Within r2SCAN meta-GGA, SiGeO4 (P1) (+0.5% biaxial strain in the (100) plane) (remark: without LO-TO splitting) is found to have a top zone-centre optical mode of 1116 cm⁻¹.

Within DFT (PBEsol), Tl3VSe4 (I-43m) (remark: without LO-TO splitting) is found to have a top zone-centre optical mode of 373 cm⁻¹. In the lab, it shows a highest zone-centre phonon of 366 cm⁻¹ (at 300 K, by Raman spectroscopy).

Within r2SCAN meta-GGA, CsBrF6 (R-3m) (+2.25% biaxial strain in the (11-20) plane, other dimensions held) (remark: without LO-TO splitting) is found to have a top zone-centre optical mode of 557 cm⁻¹. Measurements on unstrained CsBrF6 (R-3) find a highest zone-centre phonon of 562 cm⁻¹ (powder, Raman).

Within PET-OMat-S (machine-learned potential), Pt2NiIn (P4/mmm) (remark: without LO-TO splitting) is found to have a top zone-centre optical mode of 193 cm⁻¹.

Within DFT (PBEsol), LaInSi (P63/mmc) (remark: without LO-TO splitting) is found to have a top zone-centre optical mode of 315 cm⁻¹.

Within DFT (PBEsol), Ru2Si (P-62m) (on the lattice of Co2Si) (remark: without LO-TO splitting) is found to have a top zone-centre optical mode of 662 cm⁻¹.

VMoSi3Ge (Cm) (+4.5% biaxial strain in the (100) plane) was studied in r2SCAN meta-GGA (remark: without LO-TO splitting), where its top zone-centre optical mode equals 399 cm⁻¹.

AlB4N5 (I-4m2) (-2.25% biaxial strain in the (001) plane, other dimensions held) was studied in r2SCAN meta-GGA (remark: without LO-TO splitting), where its top zone-centre optical mode equals 1265 cm⁻¹.

HfTeSe2S2 (P-1) was studied in rVV10 (remark: without LO-TO splitting), where its top zone-centre optical mode equals 283 cm⁻¹.

rocksalt HfN (Fm-3m) (+1.8% shear strain between [110] and [001]) was studied in HSE06 hybrid DFT (remark: without LO-TO splitting), where its top zone-centre optical mode equals 510 cm⁻¹.

Within HSE06+D3(BJ), Sn2ZrSe6 (R-3) (remark: without LO-TO splitting) is found to have a top zone-centre optical mode of 263 cm⁻¹.

Within HSE06 hybrid DFT, Ge2Si (I4/mcm) (remark: without LO-TO splitting) is found to have a top zone-centre optical mode of 243 cm⁻¹.

Within r2SCAN meta-GGA, SrCuPF (P4/nmm) (on the lattice of SrCuAsF) (remark: without LO-TO splitting) is found to have a top zone-centre optical mode of 287 cm⁻¹.

Within DFT (PBEsol), Ag2AlGaSSe3 (P1) (remark: without LO-TO splitting) is found to have a top zone-centre optical mode of 403 cm⁻¹.

Within r2SCAN meta-GGA, Au2SnSb (R-3m) (-0.75% biaxial strain in the (11-20) plane) (remark: without LO-TO splitting) is found to have a top zone-centre optical mode of 123 cm⁻¹.

Within DFT-LDA, NbCu (P63/mmc) (remark: without LO-TO splitting) is found to have a top zone-centre optical mode of 369 cm⁻¹.